Formula	Space group	System	Functional	Remark	Result	experiment
wurtzite MgO	P63mc	-	GW (G0W0@PBE)	-	calculated band gap E_g 5.56 eV	MgO (rock-salt, Fm-3m): band gap = 7.8 eV (approximate)
AlIn3P2As2	Cm	+1% biaxial strain in the (001) plane	PBEsol	-	maximum distance from In to its first-shell neighbors 2.660 Å; relative change in the (001) interplanar spacing -0.906 %	-
SnCd2GeO6	R3	-	SevenNet-l3i5 (machine-learned potential)	without LO-TO splitting	highest optical phonon frequency at Γ 668 1/cm	-
beta-SbO2	-	+1.6% uniaxial strain along [001]	PBEsol+D3(BJ)	-	strain energy 1.551 meV atom⁻¹; uniaxial stress (tension positive) 2.446 GPa	-
Sr3BaSi4N8	Cm	-1.5% biaxial strain in the (001) plane	PBEsol	doubtful	conduction-band effective mass 0.43 m_0	-
ordered Zn0.25Mg0.75	P6_3/mmc	-	PBEsol	-	cell volume per atom 19.5 A^3/atom	-
AlAs	-	-3% biaxial strain in the (001) plane	HSE06@PBE	-	calculated minimum vertical band gap 2.691 eV	unstrained AlAs (zincblende, F-43m): smallest direct gap = 3.14 eV (300 K, transmission)
Co2B	I4/mcm	-	LDA (VWN)	-	electronic density of states near the Fermi level (within about 0.2 eV) 1.085 states/eV per atom; spin polarization ratio near the Fermi energy -46.92 %; maximum spin magnetic moment on a single atom 0.783 μB	ordered moment = 0.8 μB (tetragonal CuAl2-type, for Co)